| compound | space group | case | theory | atomic volume [A^3/atom] | expt. |
|---|---|---|---|---|---|
| AuAlS2 | I-42d, tetragonal | - | HSE06 | 20.8 | - |
| Ga5P2As2Sb | C2, monoclinic | - | MACE-MPA-0 (machine-learned potential) | 23.5 | - |
| SnGe3O8 | C2/m, monoclinic | +1% axial strain in the [100] direction | rigid-ion Morse (force field) | 10.0 | - |
| Sr2WAgO6 | C2/m, monoclinic | +1.2% axial strain in the [001] direction | PBEsol | 13.6 | - |
| FePd4In5 | P4/mmm | - | PBEsol | 16.8 | - |
| Ca3WO6 | P21/c | - | r2SCAN | 13.0 | volume = 12.91 Å³/atom (diffraction) |
| LuTaO4 | Cmc21, orthorhombic | +3% axial strain in the [001] direction | PBEsol | 13.2 | unstrained LuTaO4 (P2/c): volume = 11.92 Å³/atom (diffraction) |
| hexagonal ZnS | - | - | PBEsol | 19.2 | volume = 19.81 Å³/atom (diffraction) |
| KNaCu2S2 | Cm, monoclinic | - | r2SCAN | 19.8 | - |
| SrHg2InBi | C2/m | -1% biaxial strain in the (010) plane | PBEsol | 28.0 | - |
| Ce2CuRuSi2 | P-4m2, tetragonal | biaxial ε_∥ = -1.5%, (001) plane | SevenNet-l3i5 (machine-learned potential) | 19.0 | - |
| PbWS2Se2 | P-3m1, trigonal | - | vdW-DF3-opt1 | 21.9 | - |
| Sn2Ge5Se3Te4 | Cm, monoclinic | biaxial ε_∥ = +1%, (100) plane | r2SCAN | 28.9 | - |
| tellurite (TeO2) | - | under an applied pressure of 4 GPa | HSE06+D3 | 14.1 | TeO2 (Pbca) at ambient pressure: volume = 15.36 Å³/atom (diffraction) |
| MoReS4 | P21/m, monoclinic | - | r2SCAN+D3(BJ) | 18.2 | - |
| Zr4RhGa | P4/mcc, tetragonal | - | PBEsol | 19.5 | - |
| Ti6NbAl5 | Cmmm, orthorhombic | - | HSE06 | 16.2 | - |
| AlIn2N3 | Cmc21, orthorhombic | - | PBEsol | 13.6 | - |
| C18H4Cl4As4S4 | P-1, triclinic | under an applied pressure of 0.5 GPa | HSE06+D3(BJ) | 15.1 | - |
| hanawaltite (Hg7O3Cl2) | - | biaxial ε_∥ = -2%, (001) plane | CHGNet 0.3.0 (machine-learned potential) | 25.3 | unstrained Hg7O3Cl2 (Pbcm): volume = 22.02 Å³/atom (diffraction) |
| 1T-HfTe2 | P-3m1 | -3.6% biaxial strain in the (0001) plane | LDA | 26.0 | - |
| TiS | I41md, tetragonal | - | GFN1-xTB (tight binding) | 15.8 | TiS (R-3m): volume = 14.86 Å³/atom (diffraction) |
| C5H8NO3PS | P21/c | - | rVV10 | 10.2 | volume = 10.47 Å³/atom (180 K, diffraction) |
| Cu6V2S4TeSe3 | Cm, monoclinic | - | SevenNet-0+D3(BJ) (machine-learned potential) | 20.0 | - |